Experiment gives CaZn2P2 (P-3m1) an ionisation energy of 5 eV (powder, photoelectron yield spectroscopy). Within PBEsol, CaZn2P2 (11-20) in No. 164 (slab thickness = 6.0 Å) is found to have a VBM depth below vacuum of 4.29 eV.
A 2D form of W2S3Se in No. 6 (N = 2 layers) was studied in vdW-DF-cx (remark: doubtful), where its VBM depth below vacuum equals 5.74 eV.
HgPbSTe (11-20) in No. 160 (slab thickness = 7.2 Å) was studied in PBEsol, where its VBM depth below vacuum equals 5.04 eV.
Cd2HgSSe2 (100) in No. 44 (slab thickness = 8.5 Å) was studied in HSE06@PBE, where its VBM depth below vacuum equals 6.21 eV.